Simulation summary

LiBeAs (No. 186) by PBEsol+D3(BJ) -> volume 13 Å³/atom; vs measured: LiBeAs (P4/nmm): volume = 14.57 Å³/atom (diffraction)